HSE predicts that Pb2HgMgAs4 (I-4) (+1% (001) biaxial strain) has a calculated band gap of 0.00 eV.

PBE0 gives BiSbSe3 (P2_1/m) a calculated band gap of 1.42 eV.

HSE predicts that ScGaSi2 (P-3m1) has a calculated band gap of 0.00 eV.

HSEsol+SOC gives Cu5PO4Te (P4/nmm) a calculated band gap of 1.96 eV.

HSE predicts that Ga2InBSb4 (R3m) has a calculated band gap of 0.00 eV.

HSE03 gives Pd2ZrMg (Fm-3m) a calculated band gap of 0.00 eV.

HSE gives tetragonal barium metatitanate (P4mm) (uniaxial [110] strain of -2.4%) a calculated band gap of 3.18 eV. When unstrained BaTiO3 (tetragonal, P4mm) is measured, the band gap is 3.26 eV (298 K).

DD-RSH-CAM predicts that NpNa5O6 (C2/m) has a calculated band gap of 5.62 eV.

GW (G0W0 from r²SCAN) predicts that CaBa3S4 (I4/mmm) has a calculated band gap of 3.75 eV.

LAK predicts that SnPtRhSc (I-4m2) has a calculated band gap of 0.00 eV.

HISS+SOC predicts that Mo2ZrSe4Te2 (Cm) has a calculated band gap of 0.00 eV.

r²SCAN gives Bi3Ag4Cd4Sb (I4mm) a calculated band gap of 0.00 eV.

HSEsol gives Cu4AgAl5 (P4/mmm) (remark: doubtful: it relaxed to a cell whose proportions differ from the given one's by over 8%) a calculated band gap of 0.00 eV.

HSE gives Ni2HfSi2 (I4/mmm) (uniaxial [110] strain of +0.5%) a calculated band gap of 0.00 eV.

HSE predicts that Cu2AgAlNi12 (P-1) (+1.5% (010) biaxial strain) has a calculated band gap of 0.00 eV.

DD-RSH-CAM predicts that LuSbO4 (P2_1/c) has a calculated band gap of 5.83 eV.

GGA-PBEsol predicts that LaGeTeO6 (P312) has a calculated band gap of 0.00 eV.

HISS predicts that Sn2Se3Te (R3m) has a calculated band gap of 0.00 eV.

HSE gives HfSn2Cl8 (C2/m) a calculated band gap of 3.80 eV.

OFR2 gives N (P42/mnm) a calculated band gap of 6.90 eV. Measurements on N2 (Pa-3) find an optical gap of 8.5 eV (film, 6 K, VUV absorption).

HSE predicts that Hg2Zn3STe4 (R3m) (with the lattice vectors of Cd3Hg2STe4) has a calculated band gap of 0.41 eV.

r²SCAN gives Al3Ag7 (C2/m) (sheared by +0.75% between the [001] and [010] axes) a calculated band gap of 0.00 eV.

r²SCANh predicts that Ga3InAsSb3 (Pmm2) has a calculated band gap of 0.57 eV.

GLLB-SC gives a sheet of ScGeBiTe4 (+1.5% biaxial strain in its plane) a calculated band gap of 1.48 eV.

HSEsol gives Zr4S5Se2Te (P3m1) a calculated band gap of 0.00 eV.

HSE gives Mn5MgSe6 (P-62m) a calculated band gap of 1.64 eV.

HSE predicts that Ag2Pd3 (P4/mmm) has a calculated band gap of 0.00 eV.

HSE gives Ga2Zn3Ni3 (Pmmm) a calculated band gap of 0.00 eV.

MN12-SX gives C6F8O4 (P-1) a calculated band gap of 4.43 eV.

rev-vdW-DF2 predicts that Ta3SnSe6Te2 (P3m1) (under 4.5 GPa pressure) has a calculated band gap of 0.00 eV.

mBEEF gives HfScNO2 (I2_12_12_1) a calculated band gap of 2.77 eV.

r²SCANh gives Mn2CaCs2Te4 (C2/m) a calculated band gap of 2.83 eV.